PBE run on L12 Au3Cu finished: bulk modulus B0 = 132 GPa
PBEsol run on CdZn4S3Se2 (R3m) finished: bulk modulus B0 = 68 GPa
PBE run on BaS2 (C2/c) finished: bulk modulus B0 = 36 GPa
MACE-MPA-0 (machine-learned potential) run on AlB2-type HfB2 (No. 191) finished: bulk modulus B0 = 242 GPa [observed: bulk modulus 222 GPa]
MACE-MPA-0 (machine-learned potential) run on CrSn2 (P6422) (remark: not the ground state) finished: bulk modulus B0 = 42 GPa
SevenNet-l3i5 (machine-learned potential) run on Ru3FeLa4Si4 (No. 121) finished: bulk modulus B0 = 66 GPa
PET-MAD-S 1.6+D3(BJ) (machine-learned potential) run on fluorite MgF2 (Fm-3m) finished: bulk modulus B0 = 124 GPa [observed: MgF2 (P42/mnm): bulk modulus 101.9 GPa (298 K, ultrasonic pulse superposition)]
PBEsol run on Mg2SSe (No. 166) finished: bulk modulus B0 = 72 GPa
SevenNet-l3i5 (machine-learned potential) run on FeCoPt (Imm2) (remark: doubtful: it relaxed to a cell whose proportions differ from the given one's by over 8%) finished: bulk modulus B0 = 202 GPa
LDA run on RuNi2Al6 (P-3m1) finished: bulk modulus B0 = 125 GPa
PET-OMat-S (machine-learned potential) run on NbRuO4 (No. 65) finished: bulk modulus B0 = 215 GPa
rigid-ion Morse (force field) run on ZrO2 (P42/nmc) (remark: doubtful) finished: bulk modulus B0 = 303 GPa [observed: ZrO2 (phase not stated): bulk modulus 212 GPa]
PET-OMat-S (machine-learned potential) run on AgCd (P4/mmm) (remark: doubtful: it relaxed to a cell whose proportions differ from the given one's by over 8%) finished: bulk modulus B0 = 67 GPa
PBEsol run on GaIn2P2As (No. 156) finished: bulk modulus B0 = 66 GPa
PBEsol run on Zn2HgTe3 (No. 186) finished: bulk modulus B0 = 46 GPa
PBE run on Bi2Mg2Sr (No. 164) finished: bulk modulus B0 = 33 GPa
PET-OMat-S (machine-learned potential) run on TaNbTi2Si4 (No. 47) finished: bulk modulus B0 = 145 GPa
GFN1-xTB (tight binding) run on rock-salt GaP finished: bulk modulus B0 = 80 GPa [observed: GaP (F-43m): bulk modulus 89.3 GPa]
SevenNet-l3i5 (machine-learned potential) run on CuKAs (No. 194) finished: bulk modulus B0 = 32 GPa
SevenNet-l3i5+D3(BJ) (machine-learned potential) run on PCl3 (P63) finished: bulk modulus B0 = 6 GPa
SevenNet-0 (machine-learned potential) run on SnGeSi2O8 (No. 47) finished: bulk modulus B0 = 236 GPa
PET-MAD-S 1.6 (machine-learned potential) run on PtSnS2Te2 (No. 8) finished: bulk modulus B0 = 38 GPa
MACE-MPA-0 (machine-learned potential) run on MnAu (No. 221) (remark: not the ground state) finished: bulk modulus B0 = 114 GPa
rev-vdW-DF2 run on CsGeBrI2 (No. 123) finished: bulk modulus B0 = 22 GPa